{"compound": "antifluorite Mg2Si", "method": "r2SCAN0", "calculated E_g (direct) [eV]": 3.619, "experimental value": "smallest direct gap 2.17 eV (roughly, at 77 K, by reflectivity)"}
{"compound": "delafossite CuScO2", "space_group": "R-3m", "system": "-1.6% uniaxial deformation along [1-100]", "method": "rVV10", "calculated E_g (direct) [eV]": 2.237, "experimental value": "unstrained CuScO2 (3-layer polytype, R-3m): optical gap 3.88 eV (powder, UV-vis absorption spectra)"}
{"compound": "tetragonal PtRb2F4Cl2", "space_group": "I4/mmm", "method": "DD-RSH-CAM", "calculated E_g (direct) [eV]": 6.016}
{"compound": "monoclinic TaCuO3", "space_group": "C2/m", "method": "r2SCAN meta-GGA", "calculated E_g (direct) [eV]": 1.826, "experimental value": "TaCuO3 (R-3c): band gap 2.23 eV (powder, diffuse reflectance)"}
{"compound": "trigonal Ag3CoC6As6", "space_group": "P-31m", "method": "DD-RSH-CAM", "calculated E_g (direct) [eV]": 2.075}
{"compound": "tetragonal SnCdK2S4", "space_group": "I-4", "system": "pressurized to 2 GPa", "method": "HISS+SOC", "calculated E_g (direct) [eV]": 3.373}
{"compound": "tetragonal RbCsGeBr4", "space_group": "I4mm", "system": "(110)-plane biaxial strain: +1%", "method": "r2SCAN meta-GGA", "calculated E_g (direct) [eV]": 1.378}
{"compound": "half-Heusler BiRhZr", "system": "(001)-plane biaxial strain: +1%", "method": "HSE06 hybrid DFT", "calculated E_g (direct) [eV]": 1.570}
{"compound": "ZrHf2S2Se4", "space_group": "P3m1", "method": "SCAN+rVV10", "calculated E_g (direct) [eV]": 1.251}
{"compound": "monoclinic InCdAgS3", "space_group": "Cm", "method": "optB88-vdW+U", "remark": "doubtful: the gap is so narrow that the bands may be crossed or inverted", "calculated E_g (direct) [eV]": 0.145}
{"compound": "orthorhombic BaTe3", "space_group": "Cmcm", "method": "M06-2X", "calculated E_g (direct) [eV]": 2.457}
{"compound": "monoclinic GaInAu2Se2Te2", "space_group": "C2", "method": "B3PW91", "calculated E_g (direct) [eV]": 0.855}
{"compound": "CdAlSbTe", "space_group": "R3m", "method": "HSE06 hybrid DFT", "calculated E_g (direct) [eV]": 1.690}
{"compound": "rhombohedral WTe2", "space_group": "R3m", "system": "(0001)-plane biaxial strain: -1.5%", "method": "HSE06 hybrid DFT", "calculated E_g (direct) [eV]": 1.656}
{"compound": "AgCuCdSiSe4", "space_group": "I-4", "method": "DD-r2SCANH", "calculated E_g (direct) [eV]": 1.467}
{"compound": "RbTlCuAuI4", "space_group": "C2", "system": "+1% uniaxial strain along [100], other dimensions held", "method": "HSE06 hybrid DFT", "calculated E_g (direct) [eV]": 3.752, "energy relative to the unstrained structure [meV per atom]": 0.218, "stress along the uniaxial loading direction (positive for tension) [GPa]": 0.148}
{"compound": "tetragonal Al4ScP5", "space_group": "I-4", "method": "HSE06 hybrid DFT", "calculated E_g (direct) [eV]": 2.624}
{"compound": "trigonal ZnCdMgS3", "space_group": "P3m1", "system": "(0001)-plane biaxial strain: -1.2%", "method": "HSEsol", "calculated E_g (direct) [eV]": 2.700}
{"compound": "BaSrCu2S2F2", "space_group": "P4mm", "method": "r2SCAN meta-GGA", "calculated E_g (direct) [eV]": 2.021}
{"compound": "tetragonal CdBeSi2P4", "space_group": "I-4", "system": "at the lattice parameters of BeZnSi2P4", "method": "PBEsol+D3(BJ)", "calculated E_g (direct) [eV]": 1.338}
{"compound": "rhombohedral CsC2N2Br", "space_group": "R-3m", "method": "M08-HX", "calculated E_g (direct) [eV]": 8.997}
{"compound": "LaSbO4", "space_group": "I41/a", "method": "HSE06 hybrid DFT", "calculated E_g (direct) [eV]": 4.595}
{"compound": "tetragonal VTlK2Se4", "space_group": "I-42m", "system": "uniaxial [001] strain of +2%, laterally clamped", "method": "AM05", "calculated E_g (direct) [eV]": 1.234}
{"compound": "BiIn2LaTe6", "space_group": "Cm", "method": "r2SCAN+rVV10", "calculated E_g (direct) [eV]": 0.965}